Computed values

| Compound | Symmetry | Theory | log-log slope of magnetic moment versus volume | Incompressibility K [GPa] | expt. |
|---|---|---|---|---|---|
| cubic Cr3Al | Pm-3n, No. 223 | r2SCAN | 0.99 | 88.3 | - |
| Ti3Pt2Ga2 | C2/m | r2SCAN | 0.20 | 156 | - |
| tetragonal AlCrGeO6 | P42nm, No. 102 | r2SCAN+U | 2.95 | 238 | - |
| orthorhombic SrRuO3 | - | r2SCAN | 0.06 | 190 | bulk modulus 192 GPa (orthorhombic perovskite, powder, 300 K, high-pressure XRD equation of state) |
| monoclinic Ti4Co2Ni3 | C2/m, No. 12 | r2SCAN | 2.34 | 159 | - |
| tetragonal HfTiMnCo | P4mm, No. 99 | r2SCAN | 2.92 | 167 | - |
| orthorhombic CrCoAlB2 | Amm2, No. 38 | r2SCAN | 6.33 | 196 | - |
| monoclinic Li3Cu2O4 | C2/m, No. 12 | r2SCAN | 0.07 | 44.4 | - |